First-principles data

zirconium diselenide [P63mc, hexagonal], 2D sheet, 2 layers by HSE06+D3 => calculated band gap 1.14 eV; vs experimental value: ZrSe2 (P-3m1): band gap 1.1 eV (film, doped, 1 layer, 300 K, ARPES)
TiNbRu2 [P4/mmm], (110) surface, 10.8 Å film by r2SCAN+D3(BJ)-ATM+SOC => WF 4.46 eV
Br1 I1 O2 Y2 [P4mm, tetragonal], Se replacing Br, 1 in 4 by r2SCAN+rVV10 (remark: doubtful: differences from other cells or methods may come from unequal k-meshes, smearings or other settings) => maximum site-projected spin moment 0.714 μ_B
Ti1 Zn1 [P4/mmm, tetragonal], (1 0 1) slab, 18.0 Å film by r²SCAN => electronic DOS in a window of about ±0.2 eV centered on the Fermi energy 1.119 states/eV per atom
YGe [Pnma], (100) surface, 7.9 Å film by GGA-PBEsol => WF 2.53 eV
In4GeS3 [Pmmn], (100) surface, 5.5 Å film by GGA-PBEsol => ionisation energy 4.73 eV
Ag1 S2 [Fmmm, orthorhombic] by HSE06+D3(BJ) => calculated band gap 0.00 eV
Al5 P2 Sb3 [R3m, rhombohedral] by GGA-PBEsol => calculated max. energy gap near EF 0.314 eV, calculated energy gap between occupied and unoccupied states 0.314 eV
Al1 Ga2 In1 O6 [R-3, rhombohedral], neutral Al interstitial, 40-atom cell, from the pure elements by HSE (remark: doubtful: it includes the strain energy of another functional's geometry) => formation energy E_f 1.30 eV
Hg1 S4 Zn3 [Amm2, orthorhombic] by GGA-PBEsol => K0 72 GPa
Cu5 Pd4 [I4/mmm, tetragonal] by GGA-PBEsol => mean atomic volume 12.9 Å3/atom
Nb2 O8 Ru1 W1 [Cmmm, orthorhombic], (0 1 0) slab, 10.3 Å film by HSE => WF 3.91 eV
ZrW2O8 [Pmn21], La substituting for Zr, 1 in 4 by HSE => calculated max. energy gap near EF 3.890 eV, calculated energy gap between occupied and unoccupied states 0.255 eV, total spin magnetic moment of the cell 1 μ_B, maximum site-projected spin moment 0.268 μ_B; vs experimental value: undoped ZrW2O8 (P213): band gap 4.0 eV (powder)
Mn1 Rh1 Te1 [F-43m, cubic], (1 1 0) slab, 8.6 Å film by HSEsol => magnetic moment per atom 1.37 μB per atom
rocksalt gallium(II) telluride [Fm-3m, cubic], (1 1 0) slab, 8.2 Å film by HSE => electronic DOS in a window of about ±0.2 eV centered on the Fermi energy 0.301 states/eV per atom
ZrAuInSn [Pmmm], neutral Zr-on-Au antisite, 32-atom cell, from the pure elements by GGA-PBEsol => formation energy E_f 0.58 eV
O6 Ti2 V1 [P42/mnm, tetragonal] by OFR2 => maximum site-projected spin moment 0.878 μ_B
YScIr [P-62m] by r²SCAN => electronic DOS in a window of about ±0.2 eV centered on the Fermi energy 1.219 states/eV per atom
baddeleyite-type titania, Te replacing Ti, 1 in 16 by HSE => calculated max. energy gap near EF 2.672 eV, calculated energy gap between occupied and unoccupied states 2.672 eV; vs experimental value: undoped TiO2 (anatase, I41/amd): band gap 3.2 eV (bulk)
Cd1 Mg1 Te2 [C2/m, monoclinic], (0 1 0) slab, 10.5 Å film by MS-B86bl (remark: doubtful: it includes the strain energy of another functional's geometry) => surface energy 0.38 J m⁻²
Al5 Ga1 Mn4 [C2/m, monoclinic] by r2SCAN+rVV10 => magnetic moment per atom 1.14 μB per atom
Co1 Rh1 Ru6 Sc8 [Cmmm, orthorhombic] by SOGGA => electronic DOS in a window of about ±0.4 eV centered on the Fermi energy 0.856 states/eV per atom
Al1 Ir2 Mg2 [Immm, orthorhombic], (1 0 0) slab, 7.8 Å film by SevenNet-0 (machine-learned potential) => surface energy 1.31 J m⁻²
La6 N1 O1 Sn2 [Fm-3m, cubic], Ga replacing Sn, 1 in 8 by vdW-DF3-opt2 => electronic DOS in a window of about ±0.4 eV centered on the Fermi energy 0.725 states/eV per atom